Simulation summary

- orthorhombic tin selenide (space group Pnma): revPBE+D3 formation energy -0.47 eV/atom [experimental value: formation enthalpy -88.7 kJ/mol (298.15 K)]
- PbAlO(BO3) (space group Pnma): vdW-DF-cx lattice constant a 6.807 Å, lattice constant b 5.761 Å, lattice constant c 8.198 Å [experimental value: a = 6.921, b = 5.713, c = 8.021 Å (diffraction, on the paper's own axes)]
- Rh (space group Fm-3m): SCAN bulk modulus 294 GPa [experimental value: bulk modulus 270.4 GPa (298 K, isothermal)]
- silver orthovanadate (Ag3VO4) (space group C2/c): BEEF-vdW formation energy -1.16 eV/atom
- NbS2Cl2 (space group C2/m): DFT-LDA formation energy -1.23 eV/atom
- CaCuP2O7 (space group P21/c): HSE06+D3 (remark: of the electrons alone, at long wavelengths) refractive index 1.69, birefringence 0.0580
- hexagonal close-packed zinc: B3LYP lattice constant a 2.643 Å, lattice constant c 5.584 Å [experimental value: a = 2.665, c = 4.947 Å (hcp, 298 K)]
- tin selenohypodiphosphate (Sn2P2Se6) (space group P2_1/c), cell and ions relaxed in r2SCAN+rVV10: QSGW with the vertex calculated band gap 2.08 eV [experimental value: band gap 1.73 eV (single crystal)]